Simulation summary

Formula  Symmetry  Case  Functional  Remark  Mean atomic volume [Å³ per atom]  lab value
6H-silicon carbide  -  (11-20) in-plane biaxial strain of +3%  Vashishta (force field)  -  10.7  unstrained SiC (6-layer polytype, P63mc): volume 10.36 Å³/atom (diffraction)
zinc-blende magnesium telluride  -  -  r2SCAN  -  33.8  MgTe (P63mc): volume 33.00 Å³/atom (diffraction)
AuMgSrSi2  F222, #22  -  r2SCAN  -  20.5  -
InMg5  P4/mmm  -  PET-OMAD-S (machine-learned potential)  -  22.5  -
Pt3Ni2Au  P4/mmm  -  HSE06  doubtful  14.5  -
CuCo2Nb  Fm-3m, #225  -  optB88-vdW  -  12.4  -
ordered Al0.5In0.5Pt  Cmcm, #63  -  SevenNet-0 (machine-learned potential)  -  17.9  -
MoLi3O3F3  R3, #146  -  MACE-MPA-0 (machine-learned potential)  -  11.0  -
ZrHf2Li3Se6  P-31m, #162  -  PET-OMAD-S (machine-learned potential)  -  19.2  -
PdMn3C  Pm-3m, #221  -  r2SCAN  not the ground state  13.1  -
titanium monoselenide  P63/mmc, #194  +0.5% strain applied along the [0001] axis  HSE06  -  16.7  unstrained TiSe (P63/mmc): volume 17.06 Å³/atom (diffraction)
Al2AgLiS4  I-4, #82  -  r2SCAN  -  20.5  -
Cu3Ti  Pm-3m, #221  -  PBEsol  -  12.8  -
Hg2SnSiAs4  I-4  +1% biaxial strain in the (001) plane  r2SCAN  -  26.5  -
Ta6TiHfSi4  Amm2, #38  -  LDA  -  15.7  -
NiZrSb  P63mc, #186  -  LDA  -  17.4  -
titanium(IV) sulfide  Pbca, #61  -  PET-MAD-S 1.6 (machine-learned potential)  -  17.2  TiS2 (C2/m): volume 39.12 Å³/atom (diffraction)
sodium peroxide  P63/mmc, #194  -  SevenNet-0 (machine-learned potential)  -  12.9  NaO (P-62m): volume 12.48 Å³/atom (diffraction)
Al6ZnCa2  C2/m, #12  -  PET-MAD-S 1.6 (machine-learned potential)  -  20.0  -
AlRuNb  P-6m2, #187  -  PBEsol  -  15.3  -
Al2SrH2  P-3m1, #164  -  HSE06  -  16.7  volume 16.75 Å³/atom (diffraction)
HgN2  C2/m, #12  -  r2SCAN  -  24.9  -
SnGe2Pb2  Imm2, #44  -  optPBE-vdW  -  34.4  -
RbCN  Pmmn, #59  -  HSE06  -  26.9  -
Ba2N2H  C2/c, #15  -  r2SCAN  -  20.8  -
CuAu-ordered CuInS2  P-4m2  +3% biaxial strain in the (110) plane  SevenNet-l3i5+D3(BJ) (machine-learned potential)  -  21.2  unstrained CuInS2 (I-42d): volume 21.20 Å³/atom (diffraction)
GeSiC  P3m1, #156  pressurized to 9 GPa  LDA  -  12.6  -
Zr4Pd4Li3Ag  Imm2  -  r2SCAN  -  17.4  -
AlCuPtTi  F-43m, #216  -  EAM (force field)  -  15.1  -
TiAg3LiS4  P-43m, #215  -  MS-B86bl  -  23.4  -
AgKF2  R-3m, #166  -  PET-MAD-S 1.6+D3(BJ) (machine-learned potential)  -  20.5  -
CdRb2F6  Fm-3m, #225  -  WC  -  18.2  -